Sc$_2$InN$_3$ [P$\bar{3}$m1, trigonal], -2% uniaxial strain along [0001] by DFT (r2SCAN) => strain-induced change in total energy 5.401 meV/atom, axial stress under uniaxial loading (tensile positive) -7.286 GPa
ordered Si$_{0.5}$Ge$_{0.5}$ [P3m1, trigonal], +3% biaxial strain in the (0001) plane by DFT-PBEsol => strain-induced change in total energy 22.13 meV/atom, ⟨σ$_∥$⟩ (tension positive) 5.147 GPa
AgHgBiS3 [Cc] by DFT-PBEsol => mean atomic volume 22.5 A^3/atom
SrPbTiSnO$_6$ [R3m, rhombohedral] by rVV10 => calculated band gap 2.81 eV
Ta$_5$Al$_2$C$_3$ [R$\bar{3}$m, rhombohedral] by DFT-PBE => ρ 11.94 g/cm3, mean nearest-neighbour distance 2.326 angstrom, a-axis lattice constant 3.103 angstrom, c-axis lattice parameter 49.80 angstrom, Ta-site bond distance averaged over the first neighbor shell 2.199 angstrom
LiSbS$_2$ [I4$_1$/amd, tetragonal], at 4 GPa by DFT (LDA) => calculated band gap 0.00 eV
ordered Ga$_{0.5}$Al$_{0.5}$Sb [Cm, monoclinic] by DFT-PBEsol => calculated band gap 0.35 eV
V4Ag5 [I4/mmm] by DFT-PBEsol => ρ 8.931 g/cm3, mean nearest-neighbour distance 2.587 angstrom, a-axis lattice constant 9.497 angstrom, c-axis lattice parameter 3.064 angstrom, Ag-site bond distance averaged over the first neighbor shell 2.908 angstrom
HgSnAsBi [R3m] by DFT-PBE => N(E) within ~0.2 eV of E$_F$ 0.439 states/eV per atom, mean Fermi velocity ⟨v$_F$⟩ 4.320 10⁵ m/s
CdCl2-type NiCl2 [R-3m], -3% biaxial strain in the (0001) plane by PBE+D3(BJ) => net magnetization 0.67 μB per atom
CrF$_2$ [P2$_1$/c, monoclinic] by DFT (LDA) => net magnetization 1.33 μB per atom
ordered InSe$_{0.25}$S$_{0.75}$ [P3m1, trigonal] by PBE+D3(BJ) => mean atomic volume 27.1 A^3/atom
ZnTlGaO$_4$ [R3m, rhombohedral], -1% uniaxial strain along [11-20] by DFT-PBE => electron effective mass 0.11 mₑ
Si$_5$CGe$_4$ [I$\bar{4}$m2, tetragonal], +2% biaxial strain in the (001) plane, other dimensions held by DFT-PBE (remark: doubtful) => N(E) within ~0.2 eV of E$_F$ 0.069 states/eV per atom
scheelite-type HfGeO$_4$, +6.75% shear strain between [100] and [001] by DFT (r2SCAN) (remark: doubtful) => electron effective mass 0.77 mₑ
Ti3VO8 [Cm] by DFT (LDA) => net magnetization 0.08 μB per atom
GeSi5 [Imm2], +2% uniaxial strain along [001] by CHGNet 0.3.0 (machine-learned potential) => lowest q = 0 optical phonon frequency ν$_{opt}$ (minus sign if imaginary) 107.3 cm^-1
RuO$_2$ [I4$_1$/amd, tetragonal] by DFT-PBEsol => N(E) within ~0.2 eV of E$_F$ 0.673 states/eV per atom, energy relative to the rutile phase 210.3 meV/atom
MoIrCoNi [Pmmm, orthorhombic] by TPSS => mean atomic volume 12.6 A^3/atom
AgCrSeTe [R3m] by DFT (LDA) => bulk elastic modulus 73 GPa
hexagonal WO3 [P6/mmm], +0.5% uniaxial strain along [11-20] by MACE-MPA-0 (machine-learned potential) => mean atomic volume 15.8 A^3/atom; vs expt.: unstrained WO3 (P6/mmm): volume 14.99 Å³/atom (diffraction)
NaLiNi$_6$Ge$_4$ [Immm, orthorhombic] by DFT-PBE => maximum atom-resolved spin moment 0.000 μB
Bi$_2$Sb$_2$S$_3$Se$_3$ [R3m, rhombohedral] by PBE+D3(BJ) => hole effective mass (harmonic mean over directions) 0.368 mₑ
NaVOH3 [P-1] by PET-OMat-S (machine-learned potential) (remark: not the ground state) => lowest q = 0 optical phonon frequency ν$_{opt}$ (minus sign if imaginary) -153.2 cm^-1
Ru$_2$IrCo [P3m1, trigonal], +2% biaxial strain in the (0001) plane by MACE-MPA-0 (machine-learned potential) => mean atomic volume 13.8 A^3/atom
Zn$_8$S$_2$Se$_3$Te$_3$ [Pm, monoclinic] by DFT (LDA) (remark: doubtful: it includes the strain energy of another functional's geometry) => ΔH$_f$ -0.53 eV per atom
LiAgF$_2$ [Pmn2$_1$, orthorhombic] by DFT-PBEsol => ΔH$_f$ -1.89 eV per atom
LaPtSi [I4$_1$md, tetragonal] by DFT-PBEsol => N(E) within ~0.2 eV of E$_F$ 0.662 states/eV per atom
ordered Hf$_{0.25}$Ti$_{0.75}$O$_2$ [Cm, monoclinic], at 10 GPa by DFT-PBE => distance from hafnium to the furthest atom in its first coordination sphere 2.371 angstrom, volumetric strain -6.183 %
CdBr$_2$, two-dimensional structure by PBEsol+D3(BJ) => calculated lowest direct band-gap energy E$_{dir}$ 3.346 eV
fcc Ti by LAK => N(E) within ~0.4 eV of E$_F$ 1.451 states/eV per atom
Sc2AlGaO6 [R3], +2.4% biaxial strain in the (0001) plane by DFT-PBE => a-axis lattice constant 5.289 angstrom, c-axis lattice parameter 13.43 angstrom, ρ 4.327 g/cm3, mean nearest-neighbour distance 1.979 angstrom, shortest O–X distance (X in the first shell) 1.919 angstrom, distance from oxygen to the furthest atom in its first coordination sphere 2.212 angstrom